Computed values

α-Si<sub>3</sub>N<sub>4</sub> (biaxial ε<sub>∥</sub> = -2.4%, (0001) plane) was studied in PBE0@PBE, where its calculated electronic band gap equals 7.29 eV. Experimentally, unstrained Si3N4 (P31c) has an optical gap of 5.6 eV (powder, diffuse reflectance edge).

Within PBEsol, Heusler MnRh<sub>2</sub>Si is found to have a calculated electronic band gap of 0.00 eV.

Within PBE, Gd<sub>2</sub>O<sub>3</sub> in No. 191 is found to have a calculated electronic band gap of 1.65 eV. When Gd2O3 (Ia-3) is measured, the band gap is 5.4 eV (at an unstated temperature).

Within LDA, Bi<sub>4</sub>PO<sub>4</sub>I in No. 12 (biaxial ε<sub>∥</sub> = +2%, (010) plane) is found to have a calculated electronic band gap of 0.28 eV.

Within HSE06@PBE, As<sub>4</sub>S<sub>4</sub>TeSe in No. 44 (-1.5% axial strain in the [100] direction) is found to have a calculated electronic band gap of 2.16 eV.

RhP<sub>4</sub> in No. 71 (cell parameters taken from CoP<sub>4</sub>) was studied in r²SCAN+rVV10, where its calculated electronic band gap equals 0.00 eV.

Within GW (G0W0@PBE), Al<sub>5</sub>InAs<sub>6</sub> in No. 156 ([1-100], [11-20] shear strain component = +3.6%) is found to have a calculated electronic band gap of 1.26 eV.

MoTeSe in No. 160 was studied in HSE06, where its calculated electronic band gap equals 0.98 eV.